Task: estimate the r²SCAN+SOC result for C<sub>2</sub>P<sub>2</sub>VZr<sub>3</sub> in P-3m1, No. 164 (remark: doubtful: it includes the strain energy of another functional's geometry).
Answer: E<sub>f</sub> -1.1 eV per atom

Q: What does SevenNet-l3i5 (machine-learned potential) give for PdSb<sub>3</sub>Sc<sub>2</sub> in P-4m2, No. 115 (biaxial ε<sub>∥</sub> = +1.5%, (001) plane) (remark: doubtful: it relaxed to a cell whose proportions differ from the given one's by over 8%)?
A: The V/N is 23 Å^3/atom.

Q: What does PBEsol give for ordered Sn<sub>0.375</sub>Ge<sub>0.375</sub>Si<sub>0.25</sub> in R3m, No. 160?
A: The average DOS within approximately ±0.2 eV of the Fermi level is 0.164 states/eV per atom.

Q: What does r²SCAN give for ordered Nb<sub>3</sub>Mo<sub>0.25</sub>W<sub>0.75</sub> in I4/mmm, No. 139 (biaxial ε<sub>∥</sub> = -1%, (001) plane)?
A: The calculated electronic band gap is 0.0 eV.

Q: What does rev-vdW-DF2 give for C<sub>4</sub>F<sub>4</sub>N<sub>4</sub>SSe<sub>3</sub>Sn<sub>4</sub> in Pm, No. 6?
A: The V/N is 20 Å^3/atom.

Task: estimate the PBEsol result for ordered CoSi<sub>0.5</sub>Ge<sub>0.5</sub> in P2<sub>1</sub>, No. 4 (using the Ru<sub>2</sub>SiGe cell parameters).
Answer: average DOS within approximately ±0.2 eV of the Fermi level 0.632 states/eV per atom, G<sub>Hill</sub> 45.58 GPa, VRH-averaged elastic modulus E 100.0 GPa, ν<sub>VRH</sub> 0.097, longitudinal sound velocity v<sub>l</sub> (polycrystalline) 3.898 km s⁻¹ and v<sub>t</sub> (polycrystal) 2.603 km s⁻¹

Task: estimate the LAK result for Al<sub>5</sub>Pt<sub>4</sub>Ta in P4/mmm, No. 123 (remark: doubtful: it includes the strain energy of another functional's geometry).
Answer: E<sub>f</sub> -0.8 eV per atom

Task: estimate the LDA result for CO<sub>2</sub> in R-3c, No. 167 (pressure: 4 GPa).
Answer: V/N 10 Å^3/atom
Measurements on CO2 (Pa-3) at ambient pressure find a volume of 14.82 Å³/atom (150 K, diffraction).